First-principles data

At the DFT-HSE06 level, FrCs3Cl4 [Cmmm] (remark: without LO-TO splitting) shows a highest optical phonon frequency at Γ of 132 cm^-1.
Measurements on unstrained KNbO3 (R3m) find a highest zone-centre phonon of 600 cm⁻¹ (A1(TO) frequency). According to DFT-r2SCAN, rhombohedral KNbO3 [R3m] (biaxially strained by +2% in the (11-20) plane, cell otherwise fixed) (remark: without LO-TO splitting) has a highest optical phonon frequency at Γ of 615 cm^-1.
At the DFT-r2SCAN level, NbVW [I4mm] (in the VCrW lattice) (remark: without LO-TO splitting) shows a highest optical phonon frequency at Γ of 329 cm^-1.
According to DFT-HSE06, NaLiSc2Te4 [I-4] (in the NaLiGa2Te4 lattice) (remark: without LO-TO splitting) has a highest optical phonon frequency at Γ of 333 cm^-1.
At the r2SCAN+D3(BJ)-ATM level, NaLi2SbBr6 [R-3] (in the NaLi2AsBr6 lattice) (remark: without LO-TO splitting) shows a highest optical phonon frequency at Γ of 291 cm^-1.
According to DFT-PBEsol, Al4PAs2Sb [P-42m] (remark: without LO-TO splitting) has a highest optical phonon frequency at Γ of 388 cm^-1.
According to DFT-PBEsol, SrAg2SnSi [I4mm] (remark: without LO-TO splitting) has a highest optical phonon frequency at Γ of 294 cm^-1.
Experimentally, unstrained Cu2ZnSnS4 (I-4) has a highest zone-centre phonon of 352 cm⁻¹ (single crystal, polarised Raman scattering). At the DFT (LDA) level, Cu2ZnSnS4 [I-4] (biaxially strained by +3.6% in the (001) plane) (remark: without LO-TO splitting) shows a highest optical phonon frequency at Γ of 335 cm^-1.
At the DFT-PBEsol level, In3BPSb3 [R3m] (in the In3BAsSb3 lattice) (remark: without LO-TO splitting) shows a highest optical phonon frequency at Γ of 517 cm^-1.
According to DFT-HSE06, TiNbAu [P4/nmm] (remark: without LO-TO splitting) has a highest optical phonon frequency at Γ of 258 cm^-1.
According to HSE12s, Au2MgZnAs2 [P-4m2] (remark: without LO-TO splitting) has a highest optical phonon frequency at Γ of 222 cm^-1.
At the GFN1-xTB (tight binding) level, Al4NAs2P [R3m] (remark: without LO-TO splitting) shows a highest optical phonon frequency at Γ of 545 cm^-1.